We ran GFN1-xTB (tight binding) on Ti [Fm-3m] (+1.5% biaxial strain in the (110) plane) and found that its volume is 18.6 Å³/atom. Measurements on unstrained Ti (P63/mmc) find a volume of 17.64 Å³/atom (diffraction). We ran DFT (PBE) on sodium hydride [Fm-3m, No. 225] and found that its volume is 14.1 Å³/atom. Experiment gives it a volume of 14.53 Å³/atom (diffraction). We ran r2SCAN meta-GGA on CaIr<sub>2</sub> [Fd-3m, No. 227] (at the lattice parameters of SrIr<sub>2</sub>) (remark: without LO-TO splitting) and found that its highest zone-center phonon frequency is 218 cm-1. When W3Mo [P2/m] (-1.5% uniaxial strain along [100]) is calculated with DFT (PBEsol) (remark: doubtful), the energy relative to the unstrained cell is 4.509 meV/atom. When RhCo [P3m1, No. 156] is calculated with PET-OMat-S (machine-learned potential) (remark: not the ground state), the elastic constant C44 is 92.46 GPa, the Poisson's ratio (Hill average) is 0.272, the longitudinal speed of sound in a polycrystal is 5.778 km/s, the transverse speed of sound in a polycrystal is 3.235 km/s and the elastic Debye temperature is 459.4 K. We ran PET-OMat-S (machine-learned potential) on HfMoN<sub>2</sub> [P-6, No. 174] and found that its shear modulus (Hill average) is 134.3 GPa, its Young's modulus (Hill average) is 346.3 GPa, its elastic constant C11 is 430.4 GPa, its elastic constant C12 is 221.5 GPa, its elastic constant C13 is 154.7 GPa and its elastic constant C33 is 543.2 GPa. We ran DFT (PBEsol) on Cr<sub>5</sub>Te<sub>8</sub> [P-3m1, No. 164] and found that its net magnetic moment is 1.10 μB/atom. Experimentally, CrTe1.6 (alloy, C2/m) has a saturation moment per atom of 0.9231 μB (saturation magnetization). We ran DFT (PBE) on neodymium iridate pyrochlore ((001) biaxial strain, ε = +3%) and found that its net magnetic moment is 0.55 μB/atom. When Y<sub>2</sub>AsPSe<sub>8</sub> [I-4m2, No. 119] is calculated with SevenNet-l3i5 (machine-learned potential), the bulk modulus is 35 GPa. We ran GW (G0W0@LDA) on CsSnBrI2 perovskite [P4/mmm] and found that its calculated smallest direct gap is 0.949 eV. In the lab, CsSnBrI2 (alloy, Pm-3m) shows a band gap of 1.37 eV (film, optical absorption onset). We ran AM05 on LaOs<sub>4</sub>Bi<sub>12</sub> [Im-3, No. 204] and found that its density of states within about 0.4 eV of the Fermi level is 0.415 states/eV per atom. We ran optB88-vdW on Zn2NiO3 [P-3m1] (on the lattice of Mn2NiO3) and found that its net magnetic moment is 0.00 μB/atom. When Ba<sub>2</sub>BiTaO<sub>6</sub> [P4/mmm, No. 123] is calculated with DFT (PBEsol), the volume is 15.6 Å³/atom. We ran optB88-vdW on MgVAsO<sub>6</sub> [Cm, No. 8] (remark: doubtful) and found that its mean electron effective mass is 1.39 m_e. We ran DFT (PBEsol) on InSbPAs [Pmm2, No. 25] ((010) biaxial strain, ε = +0.75%) and found that its longest distance from P to its first shell of neighbours is 3.054 Å and its strain normal to the (010) plane is -0.350 %. When cubic perovskite barium zirconate ((110) biaxial strain, ε = +1.2%) is calculated with DFT (PBE), the volume is 15.4 Å³/atom. In the lab, unstrained BaZrO3 (Pm-3m) shows a volume of 14.73 Å³/atom (diffraction). We ran DFT (PBE) on Cs<sub>2</sub>NaAuCl<sub>6</sub> [I4/mmm, No. 139] ((110) biaxial strain, ε = +1.2%) and found that its calculated smallest direct gap is 1.048 eV. We ran DFT-LDA on an isolated sheet of PtAsF (uniaxial strain of +3% in the sheet plane, transverse to the shortest primitive vector) and found that its lowest optical phonon at the zone centre (negative if imaginary) is 183.1 cm⁻¹. When LaTiNO<sub>2</sub> [Pmma, No. 51] is calculated with DFT (PBEsol) (remark: doubtful: it includes the strain energy of another functional's geometry), the formation energy is -2.81 eV/atom. We ran PBE+D3(BJ) on GaB<sub>2</sub>P<sub>3</sub> [Cmc2<sub>1</sub>, No. 36] ((100) biaxial strain, ε = -1.2%) and found that its energy relative to the unstrained cell is 4.350 meV/atom and its mean in-plane stress, positive in tension is -4.160 GPa. When KLiTe [P4/nmm, No. 129] is calculated with DFT (PBEsol), the calculated smallest direct gap is 2.491 eV. We ran DFT (PBE) on Sc<sub>2</sub>GeHfO<sub>7</sub> [Cm, No. 8] ((001) biaxial strain, ε = +2%) and found that its calculated smallest direct gap is 4.384 eV. When CdHgTe<sub>2</sub> [P-4m2, No. 115] is calculated with PET-MAD-S 1.6 (machine-learned potential) (remark: without LO-TO splitting), the highest zone-center phonon frequency is 142 cm-1. We ran DFT-LDA on rock-salt titanium nitride [Fm-3m, No. 225] and found that its volume is 9.1 Å³/atom. Experiment gives it a volume of 9.51 Å³/atom (diffraction).